DFT results

crystal & symmetry & lab value & theory & largest on-site spin moment [μB] & largest absolute orbital contribution to an atom's magnetic moment [μB] \\
\hline
sodium chromium disulfide & No. 164 & NaCrS2 (O3-type layered, rhombohedral, R-3m): ordered moment 3 μB (for Cr, quoted experimental value) & r2SCAN+SOC & 3.065 & 0.017 \\